Simulation summary

SrAg₄Zn (space group P6̄m2) by MACE-MPA-0 (machine-learned potential) => compression modulus 52 GPa
Ba₂Y₂O₅ (space group C2/m) by r²SCAN => compression modulus 108 GPa
Sc₂ZnAl₂ (space group P4/mbm) by PET-OMat-S (machine-learned potential) => compression modulus 77 GPa
RuCo4Al5 (space group P4/mmm) by PET-OMat-S (machine-learned potential) => compression modulus 178 GPa
zinc selenide (space group P4/nmm) by r2SCAN+rVV10 => compression modulus 27 GPa [expt.: ZnSe (F-43m): bulk modulus = 64.9 GPa (polycrystal, ultrasonic pulse-echo overlap)]
silver tetrabromomercurate (space group I4̄) by PET-OMat-S (machine-learned potential) => compression modulus 10 GPa
HfTiC₂ (space group R3m) by MACE-MPA-0 (machine-learned potential) => compression modulus 250 GPa
IrCo₅ (space group Cm) by PBEsol => compression modulus 254 GPa
Sc₃Ir₂Cu (space group Cmmm) by PBEsol => compression modulus 149 GPa
Zr₄TiN₅ (space group I4/m) by PBEsol => compression modulus 270 GPa
MnNiCo₆B₄ (space group Amm2) by MACE-MPA-0 (machine-learned potential) => compression modulus 206 GPa
BaSrMgPd (space group R3m) by PBEsol => compression modulus 19 GPa